wurtzite magnesium telluride (P63mc) (biaxially strained by +2% in the (0001) plane) was studied in PBE0@PBE, where its computed smallest direct gap equals 3.581 eV. In the lab, unstrained MgTe (β, wurtzite, P63mc) shows a band gap of 3.49 eV (direct). griceite (lithium fluoride) ([001] axis strained uniaxially by -0.8%) was studied in WC, where its electron effective mass equals 0.89 m_e. Within rev-vdW-DF2, TaMoSe2Te2 (P3m1) (biaxially strained by -1.2% in the (0001) plane) is found to have a volume of 23.3 Å³/atom. Within PBE, GeHf2O6 (C222) (+0.5% biaxial strain in the (100) plane) is found to have an energy relative to the unstrained cell of 0.248 meV/atom and a mean in-plane stress, positive in tension of 0.406 GPa. thortveitite-type indium pyrosilicate (biaxially strained by +1.5% in the (100) plane) was studied in PET-OMAD-S (machine-learned potential), where its energy relative to the unstrained cell equals 3.695 meV/atom and its mean in-plane stress, positive in tension equals 3.238 GPa. Within SCAN, face-centered cubic iridium is found to have an elastic constant C44 of 295.4 GPa. Measurements on it find a C44 of 270 GPa (0 K). Within r2SCAN, Nb4MoN5 (R-3m) is found to have a computed band gap of 0.00 eV. Within rev-vdW-DF2, Ge8SSe7 (Pm) (+2.4% uniaxial strain along [010], other dimensions held) is found to have an energy relative to the unstrained cell of 3.347 meV/atom and a uniaxial stress, positive in tension of 1.956 GPa.